| Crystal | Symmetry | Case | Method | Remark | Result | expt. |
|---|---|---|---|---|---|---|
| LaMn2Al2C | P4/mmm | - | DFT-PBEsol | - | magnetic moment 0.26 μB per atom | - |
| RuPdSi2 | P4/mmm | - | PET-OMAD-S (machine-learned potential) | without LO-TO splitting | highest phonon wavenumber at q = 0 (without LO–TO splitting) 401 1/cm | - |
| KNa2SbS2Se2 | Fmm2 | - | WC | doubtful: it includes the strain energy of another functional's geometry | E_f -0.81 eV/atom | - |
| Fe2NiGa | F-43m | - | DFT-r2SCAN | - | magnetic moment 1.33 μB per atom | saturation moment per atom = 1.222 μB (inverse Heusler, Hg2CuTi type, SQUID magnetometry) |
| Lu2CCl2 | R-3m | pressure: 3 GPa | rVV10 | - | wavenumber of the lowest-lying optical phonon at the Brillouin zone centre (negative if imaginary) 92.59 1/cm | - |
| SiGeO4 | P1 | pressure: 6 GPa | MGGAC | - | theoretical band gap 5.86 eV | - |
| Rb2Sb2STe3 | P1 | - | DFT-PBEsol | - | atomic volume 38.6 A^3/atom | - |
| ZnAlBO4 | I-4 | -0.8% biaxial strain parallel to (001) | DFT-HSE06 | - | theoretical smallest direct gap 6.418 eV | - |
| ZnVF6 | P312 | using the ZnNbF6 cell parameters | DFT-HSE06 | - | theoretical band gap 2.99 eV | - |
| BaCaSe2 | P4/mmm | - | GW (G0W0 from r2SCAN) | - | theoretical band gap 3.50 eV | - |
| ilmenite-type NaNbO3 | R-3 | +2% biaxial strain parallel to (0001) | DFT-HSE06 | - | theoretical band gap 5.50 eV | unstrained NaNbO3 (Pbcm): band gap = 3.78 eV (295 K, spectroscopic ellipsometry) |
| In6N3S2O | C2/m | - | DFT (LDA) | - | density of states within about 0.4 eV of the Fermi energy 0.251 states/eV per atom | - |